CaY2O2 (I4/mmm) / RPA on RPBE's orbitals, for r2SCAN+rVV10's lowest face / surface energy by the RPA 0.74 J/m²
Si₂PNCl₂ (P3, trigonal) / HSE06 / calculated band gap 3.73 eV
Ca₆Ga₂As₂Se₅ (R-3m, rhombohedral), start: r²SCAN / G₀W₀@r2SCAN / least direct gap by G0W0 from r2SCAN 1.37 eV / excess of the least direct gap over the band gap by G0W0 from r2SCAN 0.05 eV
InGaAsP (R3m) / G₀W₀@r2SCAN (with r2SCAN's spin-orbit coupling added) / calculated least direct gap by G0W0 with spin-orbit coupling 1.12 eV / calculated excess of the least direct gap over the band gap by G0W0 with spin-orbit coupling 0.00 eV
Cr₄ReB₃(101) surface (I4/mcm, tetragonal) / r2SCAN / surface energy 3.00 J/m²
LiAlCr₂V₂O₈ (Imm2, orthorhombic) / r2SCAN+U / volume 10.0 Å³ per atom
disodium metasilicate (Na₂SiO₃) (Cmc2₁, orthorhombic) / PBEsol / density 2.62 g/cm³ / energy above competing phases -45 meV/atom [measured: density = 2.614 g/cm³]
corundum-type dicobalt trioxide / HSE06 / calculated band gap 3.68 eV [measured: Co2O3 (phase not stated): band gap = 1.8 eV (approximate value)]
In₄AlSbAs₄(120) surface (I-4, tetragonal) / r2SCAN / surface energy 0.58 J/m²
Mg₈Zn₃GaSe₁₂ (Cm, monoclinic) / r2SCAN / density 3.84 g/cm³ / energy above competing phases 60 meV/atom / cohesive energy 3.33 eV/atom
CsMg2RhSb3O11(OH) (P-1) / r2SCAN / formation energy -1.81 eV per atom
Fe₃RhPtGa(010) surface (Imm2, orthorhombic), slab: large / r2SCAN / adsorption energy of O by r2SCAN 0.52 eV
Na₂SrTeI₂ (Pmmn, orthorhombic) / r2SCAN+rVV10 / volume 34.6 Å³ per atom
Al₇BN₈ (Cm, monoclinic) / r2SCAN+rVV10 / formation energy -1.51 eV per atom
ZrAl8C7 (R-3m), interstitial He / r2SCAN / binding energy of one added He atom -1.84 eV / volume that one added He atom takes up 3.2 Å³ / change of the cell's net moment with one He atom added 0.00 μB
TlSe-type thallium indium sulfide / r2SCAN / bulk modulus 28 GPa
K2Li3GaSe4 (Ibam), (001) surface / r2SCAN (remark: may be polar) / surface energy 0.91 J/m²
bismuth sesquioxide (Bi₂O₃) (C2/m, monoclinic) / r2SCAN+D4 / volume 16.5 Å³ per atom [measured: Bi2O3 (P-421c): volume = 16.91 Å³/atom (diffraction)]
Mg₁₄GeTe₁₆ (Cmm2, orthorhombic) / HSE06 / calculated band gap 1.52 eV
Sr₇Si₂₁N₃₂ (Pm, monoclinic) / r2SCAN / density 3.78 g/cm³ / energy above competing phases 33 meV/atom / cohesive energy 5.73 eV/atom
In₄TeSe₃ (R3m, rhombohedral) / G₀W₀@r2SCAN (with r2SCAN's spin-orbit coupling added) / calculated least direct gap by G0W0 with spin-orbit coupling 1.27 eV / calculated excess of the least direct gap over the band gap by G0W0 with spin-orbit coupling 0.00 eV
Hg2CdZnTe4 (I-4) / r2SCAN+rVV10 / bulk modulus 45 GPa
RbCrTe₂ (R-3m, rhombohedral) / r2SCANh / calculated band gap 0.89 eV
Cr₂TiO₈ (P2₁3, cubic) / r2SCAN+rVV10 / net magnetic moment 0.00 μB per atom
SnB6 (P3m1) / r2SCAN / density 3.82 g/cm³ / energy above competing phases 79 meV/atom / cohesive energy 5.69 eV/atom / states at Fermi level 0.06 per eV per atom
Sr2Pt2In (C2/c), (11-1) surface / r2SCAN+rVV10 / surface energy 0.95 J/m²
Na₁₆Si₇O₂₀(O₂)₂ (P1, triclinic) / HSE06 / formation energy -2.20 eV per atom
NbVO₅ (Pmn2₁, orthorhombic) / HSE06 / calculated least direct gap 3.55 eV / calculated band gap with spin-orbit coupling 3.21 eV
RbNaAl₂Si₂ (Pmma, orthorhombic) / r2SCAN / formation energy -0.12 eV per atom
Er3Zn4Si4 (C2/m) / r2SCAN / density 7.10 g/cm³ / states at Fermi level 0.336 per eV per atom
ScF2 (P21/c) / r2SCAN / bulk modulus 47 GPa
Cu₃SnTa₃O₁₁ (R-3c, rhombohedral) / r2SCAN+U / density 8.06 g/cm³ / energy above competing phases 17 meV/atom